According to PET-OMat-S (machine-learned potential), FePbO2 in P4/mmm, #123 (remark: without LO-TO splitting) has an ω_max(Γ) of 222 cm⁻¹.
According to PET-OMat-S (machine-learned potential), zinc-blende BP in F-43m (+0.75% biaxial strain in the (001) plane) (remark: without LO-TO splitting) has an ω_max(Γ) of 791 cm⁻¹. In experiments on unstrained BP (zinc blende, F-43m), the highest zone-centre phonon is 794 cm⁻¹ (300 K, Raman scattering).
At the PBEsol level, zinc blende gallium antimonide in F-43m, #216 ((001) in-plane biaxial strain of +2%, no out-of-plane cell relaxation) (remark: without LO-TO splitting) shows an ω_max(Γ) of 212 cm⁻¹. In the lab, GaSb (F-43m) shows a highest zone-centre phonon of 226 cm⁻¹ (by Raman scattering, on a bulk sample).
At the PBEsol level, 4H-ZnS in P63mc (+4.5% shear strain between [11-20] and [1-100]) (remark: without LO-TO splitting) shows an ω_max(Γ) of 338 cm⁻¹. Measurements on unstrained ZnS (F-43m) find a highest zone-centre phonon of 277.5 cm⁻¹ (16 K, Raman scattering).
According to PBE, WHfO5 in I4mm, #107 (remark: without LO-TO splitting) has an ω_max(Γ) of 1009 cm⁻¹.
According to SevenNet-0 (machine-learned potential), Lu2YLaO6 in R32, #155 (remark: without LO-TO splitting) has an ω_max(Γ) of 629 cm⁻¹.
According to PBEsol, Ta2LiRbO6 in Fm-3m, #225 (P = 2.5 GPa) (remark: without LO-TO splitting) has an ω_max(Γ) of 947 cm⁻¹.
At the PBE level, 3R-copper aluminum oxide (remark: without LO-TO splitting) shows an ω_max(Γ) of 731 cm⁻¹. In the lab, it shows a highest zone-centre phonon of 767 cm⁻¹ (delafossite, powder, Raman spectroscopy).
At the r2SCAN level, titanium nitride (TiN) in Fm-3m, #225 (with the lattice vectors of ZrN) (remark: without LO-TO splitting) shows an ω_max(Γ) of 254 cm⁻¹.
At the MACE-MPA-0 (machine-learned potential) level, a sheet of NbS2 (+1.5% biaxial strain in its plane) (remark: without LO-TO splitting) shows an ω_max(Γ) of 343 cm⁻¹.
At the SevenNet-0 (machine-learned potential) level, CuCo in P6_3/mmc, #194 (remark: without LO-TO splitting) shows an ω_max(Γ) of 248 cm⁻¹.
According to MACE-MPA-0 (machine-learned potential), Ba2BiNbO6 in Amm2 (remark: without LO-TO splitting) has an ω_max(Γ) of 705 cm⁻¹.